Simulation summary

Al2 Ga5 P4 Sb3 (space group R3m) was studied in r²SCAN, where its volume per atom equals 24.0 Å^3/atom. Within r2SCAN+D3(BJ), La2GeBr2 (space group P-3m1) is found to have a volume per atom of 33.3 Å^3/atom. Pb3 S4 Se4 W1 (space group R3m) was studied in SevenNet-l3i5 (machine-learned potential) (remark: doubtful: it relaxed to a cell whose proportions differ from the given one's by over 8%), where its volume per atom equals 30.6 Å^3/atom. Hf3 In3 Pd2 (space group P-62m) was studied in r2SCAN+SOC, where its volume per atom equals 20.0 Å^3/atom. Pb3 Sn1 Te4 (space group Cmmm) was studied in MACE-MPA-0 (machine-learned potential), where its volume per atom equals 34.8 Å^3/atom. Nb3 S2 Te4 (space group P3m1) (under 4.5 GPa pressure) was studied in rev-vdW-DF2, where its volume per atom equals 22.4 Å^3/atom. Within GGA-PBEsol, ordered Zr3Al0.5Ga0.5N (space group Amm2) is found to have a volume per atom of 16.9 Å^3/atom. Experiment gives C12H4I4O2S4 (P-1) a volume of 17.76 Å³/atom (300 K, diffraction). C12H4I4O2S4 (space group P-1) was studied in r2SCAN+rVV10, where its volume per atom equals 16.6 Å^3/atom. Within LDA, O1 S2 Sc2 (space group P4/nmm) ((001)-plane biaxial strain: +3.6%) is found to have a volume per atom of 17.0 Å^3/atom. Co6 Ge4 Ni1 (space group P3m1) was studied in optB86b-vdW, where its volume per atom equals 12.2 Å^3/atom. Experimentally, In2 O3 (R-3c) has a volume of 12.61 Å³/atom (diffraction). In2 O3 (space group Pnma) was studied in GGA-PBEsol, where its volume per atom equals 11.9 Å^3/atom. Cd1 K1 S4 Sn1 Tl1 (space group I222) was studied in OFR2, where its volume per atom equals 24.8 Å^3/atom.